DFT results

Calculations on C5H2N3Cl (P1) with r²SCAN+D4 yield a volume of 12.8 Å³ per atom.
Calculations on Ti3Sc7Ge2Si8 (Pm) with DFT-PBE yield a volume of 17.4 Å³ per atom.
With DFT-r2SCAN, we obtain for PdK2F6 (P-3m1) a volume of 14.5 Å³ per atom. When PdK2F6 (P-3m1) is measured, the volume is 14.68 Å³/atom (diffraction).
With DFT-r2SCAN, we obtain for VAg4O4Cl (P4/nmm) a volume of 17.7 Å³ per atom.
Calculations on Ba2LuWO6 (Fm-3m) with DFT-PBE yield a volume of 14.7 Å³ per atom.
Calculations on Zn2Mn2TeO8 (C2/m) with DFT-r2SCAN yield a volume of 11.6 Å³ per atom.
With r²SCAN+U, we obtain for CoCuF6 (C2/m) a volume of 12.1 Å³ per atom.
With DFT-PBE, we obtain for YCaON (P2_1/c) a volume of 14.7 Å³ per atom.
Calculations on ScBeYO4 (Pnma) with DFT-r2SCAN yield a volume of 12.0 Å³ per atom.
With DFT-PBE, we obtain for Cs3PdAu (Pnma) a volume of 48.9 Å³ per atom.
With DFT-PBEsol, we obtain for ZnAgZr (P6_3/mmc) a volume of 17.1 Å³ per atom.
With r²SCAN+U, we obtain for InNiCsF6 (Imma) a volume of 17.0 Å³ per atom.